| Crystal | Space group | Case | experimental value | Functional | Remark | Result |
|---|---|---|---|---|---|---|
| YCo2P2 | I4/mmm | - | - | HSE12s | - | density of states within about 0.2 eV of the Fermi level 0.282 states/eV per atom; spin polarisation near the Fermi level -46.21 %; largest spin moment on one atom 1.441 μB |
| tetragonal ScGa2AlN4 | I-4 | - | - | r2SCAN | - | volume 11.9 Å³/atom |
| Tl-2212 (Ba2CaCu2Tl2O8) | - | uniaxially strained by +2.4% along [100] | - | WC | - | density of states within about 0.4 eV of the Fermi level 0.165 states/eV per atom |
| 1T-ZrSe2 | P-3m1 | - | - | r2SCAN+D3(BJ) | - | shear modulus (Hill average) 24.06 GPa; Young's modulus (Hill average) 58.60 GPa; elastic constant C11 118.5 GPa; elastic constant C12 24.34 GPa; elastic constant C13 8.91 GPa |
| double perovskite LiLa2NbO6 | - | ε_biax = +2.4% in the (001) plane, all other strains zero | - | HSE06 | - | mean distance to the nearest neighbour 2.091 Å; shortest distance from La to its first shell of neighbours 2.409 Å; longest distance from La to its first shell of neighbours 2.829 Å |
| orthorhombic Fe2PtNi9 | Cmmm | - | - | MACE-MPA-0 (machine-learned potential) | - | formation energy -0.07 eV/atom |
| Ga3AlPAs3 | Pmm2 | +1.5% uniaxial strain along [100] | - | HSE06 | - | longest distance from Ga to its first shell of neighbours 2.464 Å; mean transverse strain -0.327 % |
| Co2B | I4/mcm | -0.5% uniaxial strain along [110] | unstrained Co2B (tetragonal CuAl2-type, I4/mcm): ordered moment = 0.8 μB (for Co) | optB86b-vdW | - | density of states within about 0.2 eV of the Fermi level 1.056 states/eV per atom; spin polarisation near the Fermi level -49.27 %; largest spin moment on one atom 0.892 μB |
| orthorhombic ordered In0.4Ga0.6As | Imm2 | - | - | PET-OMat-S+D3(BJ) (machine-learned potential) | - | formation energy -0.23 eV/atom |
| cubic HfFe4Pd | F-43m | - | - | PBEsol+SOC | - | magnetic moment 1.41 μB/atom |
| monoclinic C16H11BrO | P2_1/c | at a pressure of 3 GPa | - | rev-vdW-DF2 | - | hole mass (harmonic mean over directions) 2.835 m_e |
| tetragonal LaPtSn2Si | I4mm | - | - | HSE06 | - | bulk modulus 95 GPa |
| monoclinic ordered SnSe0.5Te0.5 | Cm | constrained to the Pb2SeTe lattice | - | rev-vdW-DF2 | - | electron effective mass 0.22 m_e |
| cubic TiCrIrZn | F-43m | tetrahedral magnetic structure | - | LDA | - | density of states within about 0.4 eV of the Fermi level 0.674 states/eV per atom; largest spin moment on one atom 2.478 μB; energy relative to the parallel start 196.7 meV per Cr atom |
| Na3NO3Se | R3c | on the lattice of Ag3NO3Se | - | PBEsol | doubtful | hole mass (harmonic mean over directions) 5.813 m_e |
| CO2 | P42/mnm | at 4 GPa | - | HISS | - | calculated band gap 9.56 eV |